Simulation summary

[DFT-PBEsol] monoclinic Ti2NbAl8 [#8] (remark: doubtful: it includes the strain energy of another functional's geometry): formation enthalpy = -0.36 eV per atom
[DFT-PBE] Ba2Ti6O13 [C2/m], Cl substituting for O (site 1 of 7), 7.69% Cl: lattice parameter along the a axis = 15.69 Å, unit cell dimension b = 3.985 Å, c-axis length = 9.352 Å, mean distance between the dopant and its 2 nearest neighbours = 2.506 Å, relative change in mean atomic volume = 6.891 %
[HSE06+D3(BJ)] orthorhombic magnesium silicon nitride [#33], silver dopant on a magnesium site, 1 out of 8 (remark: doubtful): total spin moment ms of the cell = 0.998 μ_B
[DFT (r2SCAN)] tetragonal PdPb2 [#140], (101) facet, slab thickness = 6.7 Å: average DOS within approximately ±0.2 eV of the Fermi level = 0.723 states/eV per atom
[DFT-PBE] MoGeSi [I4mm], (110) surface, 11.6 Å film: average DOS within approximately ±0.2 eV of the Fermi level = 0.579 states/eV per atom
[DFT (r2SCAN)] hexagonal KSnAs [#186], (10-10) facet, slab thickness = 7.1 Å: calculated band gap Eg = 0.49 eV; vs measured: bulk KSnAs (P63mc): optical gap 0.65 eV (from a Tauc plot for an indirect gap, at an unstated temperature, by diffuse reflectance)
[DFT (r2SCAN)] monoclinic YLuTa2O8 [#5], tungsten dopant on a tantalum site (site 1 of 2), 1 out of 4: lattice parameter along the a axis = 6.960 Å, unit cell dimension b = 10.91 Å, c-axis length = 5.054 Å, mean distance between the dopant and its 4 nearest neighbours = 1.897 Å, relative change in mean atomic volume = -0.015 %
[DFT (r2SCAN)] Y-123 (YBa2Cu3O7): lattice parameter along the a axis = 3.813 Å, unit cell dimension b = 3.883 Å, c-axis length = 11.62 Å; vs measured: a = 3.819, b = 3.883, c = 11.669 Å (295 K, on the paper's own axes)
[hybrid DFT (HSE06)] wurtzite boron nitride: calculated minimum direct band gap = 9.968 eV; vs measured: BN (hexagonal (layered), P63/mmc): smallest direct gap 6.42 eV (film, 300 K, photocurrent excitation spectroscopy)
[DFT-PBEsol] zincblende zinc monoxide, (110) facet, slab thickness = 9.7 Å: ionization potential = 6.03 eV; vs measured: ZnO (P63mc): ionisation energy 7.3 eV (n-type, photoelectric emission)
[DFT (r2SCAN)] monoclinic scandium orthoaluminate (ScAlO3) [#12], (100) facet, slab thickness = 10.6 Å: ionization potential = 7.68 eV
[vdW-DF-C09] orthorhombic Ni2Cu3 [#71], (001) facet, slab thickness = 6.2 Å: surface energy = 2.55 J/m2
[DFT (r2SCAN)] monoclinic Ta3TiGe2Si6 [#5]: V/N = 14.8 Å³/atom
[PET-OMat-S (machine-learned potential)] double perovskite K2AgSbCl6: V/N = 30.6 Å³/atom
[DFT (r2SCAN)] orthorhombic InGaPSb [#17], neutral indium antisite on the antimony site, relative to the pure elements, supercell of 32 atoms (remark: doubtful): formation energy = 1.41 eV
[PBE+D3(BJ)] SnNbVS6 [Cm], neutral S vacancy (next to 2 Sn and 1 V), 27-atom cell: mean outward displacement of first-shell atoms from the defect site = 0.124 Å, largest displacement of a host atom = 0.276 Å